First-principles data

| compound | symmetry | system | method | result | experiment |
|---|---|---|---|---|---|
| Rb4Fe3HgF12 | R-3m | - | PBE+U | unit-cell parameter a 6.295 Å; length of lattice vector c 30.75 Å | - |
| Bi6Te5Se | P3m1 | -2% uniaxial strain along [1-100] | PBE+D3(BJ) | unit-cell parameter a 4.330 Å; length of lattice vector c 23.84 Å; crystallographic density D_x 8.351 g/cm3; average distance from each atom to its closest neighbor 3.069 Å; min. Bi–1NN distance 3.037 Å; longest Bi–X distance (X = first-shell neighbor) 3.243 Å | - |
| Ge4STe3 | Pm | - | r²SCAN+rVV10 | unit-cell parameter a 4.310 Å; unit-cell edge length b 4.081 Å; length of lattice vector c 11.90 Å; crystallographic density D_x 5.623 g/cm3; average distance from each atom to its closest neighbor 2.672 Å; conventional-cell β 95.67 degrees | - |
| Al4 As4 In3 P3 | R3m, rhombohedral | +0.8% uniaxial strain parallel to [0001] | DFT (PBEsol) | unit-cell parameter a 4.061 Å; length of lattice vector c 70.52 Å; crystallographic density D_x 4.178 g/cm3; average distance from each atom to its closest neighbor 2.461 Å; min. P–1NN distance 2.363 Å; longest P–X distance (X = first-shell neighbor) 2.563 Å | - |
| Mo2 O3 S3 | C2/m, monoclinic | under an applied pressure of 5 GPa | DFT (PBEsol) | unit-cell parameter a 8.365 Å; unit-cell edge length b 9.216 Å; length of lattice vector c 3.727 Å; crystallographic density D_x 3.884 g/cm3; average distance from each atom to its closest neighbor 2.032 Å; min. O–1NN distance 1.861 Å | - |
| Fe2 Ni3 Pd1 Pt2 | Pmm2, orthorhombic | -3% uniaxial strain parallel to [001] | DFT (PBEsol) | unit-cell parameter a 3.675 Å; unit-cell edge length b 3.748 Å; length of lattice vector c 7.212 Å; crystallographic density D_x 13.11 g/cm3; average distance from each atom to its closest neighbor 2.545 Å; min. Ni–1NN distance 2.523 Å | - |
| Li1 Mg7 | P-6m2, hexagonal | (0001) biaxial strain, ε = +0.5% | DFT (PBEsol) | unit-cell parameter a 6.373 Å; length of lattice vector c 5.049 Å; crystallographic density D_x 1.656 g/cm3; average distance from each atom to its closest neighbor 3.118 Å; min. Li–1NN distance 3.110 Å; longest Li–X distance (X = first-shell neighbor) 3.187 Å | - |
| As2 Mg1 Sn1 | R3m, rhombohedral | +0.75% uniaxial strain parallel to [11-20] | DFT (PBEsol) | unit-cell parameter a 4.286 Å; length of lattice vector c 20.74 Å; crystallographic density D_x 4.398 g/cm3; average distance from each atom to its closest neighbor 2.583 Å; min. Mg–1NN distance 2.538 Å; longest Mg–X distance (X = first-shell neighbor) 2.715 Å | - |
| TiO₂(B) | - | (001) biaxial strain, ε = -3% | DFT (PBEsol) | unit-cell parameter a 11.81 Å; unit-cell edge length b 3.622 Å; length of lattice vector c 6.706 Å; crystallographic density D_x 3.854 g/cm3; average distance from each atom to its closest neighbor 1.829 Å; min. Ti–1NN distance 1.765 Å | TiO2 (C2/m): a = 12.197, b = 3.754, c = 6.535 Å (on the paper's own axes); unstrained TiO2 (TiO2(B), monoclinic, C2/m): density = 3.73 g/cm³ |
| Nb1 O8 Zr3 | P-4m2, tetragonal | under an applied pressure of 1.5 GPa | DFT (PBEsol) | unit-cell parameter a 3.566 Å; length of lattice vector c 10.20 Å; crystallographic density D_x 6.334 g/cm3; average distance from each atom to its closest neighbor 2.067 Å; min. O–1NN distance 2.044 Å; longest O–X distance (X = first-shell neighbor) 2.583 Å | - |
| In3 P2 Sb1 | I-4m2, tetragonal | - | DFT (PBEsol) | unit-cell parameter a 4.311 Å; length of lattice vector c 18.25 Å; crystallographic density D_x 5.172 g/cm3; average distance from each atom to its closest neighbor 2.609 Å; min. P–1NN distance 2.576 Å; longest P–X distance (X = first-shell neighbor) 2.579 Å | - |
| Ca1 O6 Sr1 Ti2 | I-42m, tetragonal | (001) biaxial strain, ε = -3.6% | r2SCAN meta-GGA | unit-cell parameter a 5.236 Å; length of lattice vector c 8.046 Å; crystallographic density D_x 4.809 g/cm3; average distance from each atom to its closest neighbor 2.037 Å; min. O–1NN distance 1.902 Å; longest O–X distance (X = first-shell neighbor) 2.011 Å | - |
| Co3 Fe1 Zr2 | R-3m, rhombohedral | - | DFT (PBE) | unit-cell parameter a 4.967 Å; length of lattice vector c 11.73 Å; crystallographic density D_x 8.252 g/cm3; average distance from each atom to its closest neighbor 2.555 Å | - |
| C3 Ge2 Si4 Zr1 | R3m, rhombohedral | under an applied pressure of 8 GPa | DFT-LDA | unit-cell parameter a 3.220 Å; length of lattice vector c 46.10 Å; crystallographic density D_x 4.632 g/cm3; average distance from each atom to its closest neighbor 2.003 Å; average Zr-site bond length (3 nearest neighbors) 2.095 Å | - |
| Fe3Co | Cmmm | +1.5% uniaxial strain along [001] | DFT-LDA | unit-cell parameter a 2.719 Å; unit-cell edge length b 3.902 Å; length of lattice vector c 7.914 Å; crystallographic density D_x 8.959 g/cm3; average distance from each atom to its closest neighbor 2.378 Å; min. Co–1NN distance 2.378 Å | - |
| Ge1 Mn2 Ni4 Zn1 | C2/m, monoclinic | +1.2% uniaxial strain parallel to [001] | DFT (PBEsol) | unit-cell parameter a 7.625 Å; unit-cell edge length b 3.721 Å; length of lattice vector c 7.499 Å; crystallographic density D_x 8.656 g/cm3; average distance from each atom to its closest neighbor 2.480 Å; min. Mn–1NN distance 2.473 Å | - |
| delta-Pd2Al3 | P-3m1 | - | DFT (PBEsol) | unit-cell parameter a 4.200 Å; length of lattice vector c 5.164 Å; crystallographic density D_x 6.183 g/cm3; average distance from each atom to its closest neighbor 2.532 Å | a = 4.22, c = 5.15 Å (Ni2Al3 type (D5_13), hexagonal, X-ray diffraction), density = 6.132 g/cm³ (X-ray) |
| Cu3 Eu2 Ga5 | P-4m2, tetragonal | - | PBE+U | unit-cell parameter a 4.358 Å; length of lattice vector c 10.29 Å | - |
| MgSnO2 | Imma | -3.6% uniaxial strain along [010] | r²SCAN+D3(BJ) | unit-cell parameter a 5.443 Å; unit-cell edge length b 5.325 Å; length of lattice vector c 8.910 Å; crystallographic density D_x 4.501 g/cm3; average distance from each atom to its closest neighbor 2.019 Å; min. Mg–1NN distance 1.967 Å | - |
| Pb6SnS7 | R-3 | - | DFT (PBEsol) | unit-cell parameter a 11.01 Å; length of lattice vector c 10.17 Å; crystallographic density D_x 7.407 g/cm3; average distance from each atom to its closest neighbor 2.916 Å; min. S–1NN distance 2.893 Å; longest S–X distance (X = first-shell neighbor) 2.975 Å | - |
| Ca1 O6 Pb2 Sr1 | P4/mmm, tetragonal | - | DFT (PBEsol) | unit-cell parameter a 4.215 Å; length of lattice vector c 8.427 Å; crystallographic density D_x 7.079 g/cm3; average distance from each atom to its closest neighbor 2.276 Å | - |
| Cd2 Ge1 O6 Sn1 | R3, rhombohedral | under an applied pressure of 8 GPa | DFT (PBE) | unit-cell parameter a 5.413 Å; length of lattice vector c 13.25 Å; crystallographic density D_x 7.586 g/cm3; average distance from each atom to its closest neighbor 1.980 Å; min. Sn–1NN distance 2.060 Å; longest Sn–X distance (X = first-shell neighbor) 2.062 Å | - |
| příbramite (CuSbSe2) | Pnma | -3% biaxial strain in the (010) plane | DFT (PBE) | unit-cell parameter a 6.271 Å; unit-cell edge length b 4.141 Å; length of lattice vector c 14.58 Å; crystallographic density D_x 6.023 g/cm3; average distance from each atom to its closest neighbor 2.461 Å; min. Cu–1NN distance 2.394 Å | - |
| Ge2 Pb1 Si16 Sn1 | Pm, monoclinic | (001) biaxial strain, ε = +4.5% | DFT (PBE) | unit-cell parameter a 7.138 Å; unit-cell edge length b 4.183 Å; length of lattice vector c 16.17 Å; crystallographic density D_x 3.200 g/cm3; average distance from each atom to its closest neighbor 2.413 Å; min. Ge–1NN distance 2.434 Å | - |
| Mo1 Se4 Te4 W3 | Pmm2, orthorhombic | -1% uniaxial strain parallel to [001] | PBE+D3(BJ) | unit-cell parameter a 3.399 Å; unit-cell edge length b 13.43 Å; length of lattice vector c 5.806 Å; crystallographic density D_x 9.233 g/cm3; average distance from each atom to its closest neighbor 2.592 Å; min. Mo–1NN distance 2.547 Å | - |
| Nb1 Ti9 | P-6m2, hexagonal | under an applied pressure of 10 GPa | r2SCAN meta-GGA | unit-cell parameter a 2.856 Å; length of lattice vector c 22.94 Å; crystallographic density D_x 5.365 g/cm3; average distance from each atom to its closest neighbor 2.801 Å; min. Nb–1NN distance 2.856 Å; longest Nb–X distance (X = first-shell neighbor) 2.913 Å | - |
| Br1 Hg2 P1 | R3m, rhombohedral | - | PBE+D3(BJ) | unit-cell parameter a 4.329 Å; length of lattice vector c 22.00 Å; crystallographic density D_x 7.145 g/cm3; average distance from each atom to its closest neighbor 2.576 Å; min. P–1NN distance 2.440 Å; longest P–X distance (X = first-shell neighbor) 2.507 Å | - |
| CuO | P42/mmc | +1.5% biaxial strain in the (001) plane | DFT-LDA | unit-cell parameter a 2.903 Å; length of lattice vector c 4.998 Å; crystallographic density D_x 6.273 g/cm3; average distance from each atom to its closest neighbor 1.915 Å; min. Cu–1NN distance 1.915 Å; longest Cu–X distance (X = first-shell neighbor) 1.915 Å | unstrained CuO (C2/c): density = 6.45 g/cm³ (298 K) |
| Sn3Ge3N8 | R3 | +1.6% biaxial strain in the (0001) plane | DFT (PBE) | unit-cell parameter a 10.35 Å; length of lattice vector c 6.262 Å; crystallographic density D_x 5.888 g/cm3; average distance from each atom to its closest neighbor 1.920 Å; min. N–1NN distance 1.855 Å; longest N–X distance (X = first-shell neighbor) 2.079 Å | - |
| LaScSi2O7 | C2 | at 4 GPa | DFT (PBEsol) | unit-cell parameter a 6.884 Å; unit-cell edge length b 8.625 Å; length of lattice vector c 4.631 Å; crystallographic density D_x 4.314 g/cm3; average distance from each atom to its closest neighbor 1.728 Å; min. La–1NN distance 2.316 Å | - |
| Co3 S4 | Fd-3m, cubic | - | DFT (PBE) | unit-cell parameter a 9.308 Å; crystallographic density D_x 5.025 g/cm3; average distance from each atom to its closest neighbor 2.170 Å; min. S–1NN distance 2.133 Å; longest S–X distance (X = first-shell neighbor) 2.261 Å | a = 9.405 Å (X-ray powder diffraction), density = 4.85 g/cm³ (linnaeite, calculated from X-ray cell) |
| Bi4PO4I | C2/m | -0.75% biaxial strain in the (001) plane | DFT (PBEsol) | unit-cell parameter a 12.61 Å; unit-cell edge length b 3.832 Å; length of lattice vector c 8.193 Å; crystallographic density D_x 9.204 g/cm3; average distance from each atom to its closest neighbor 2.413 Å; min. O–1NN distance 2.215 Å | - |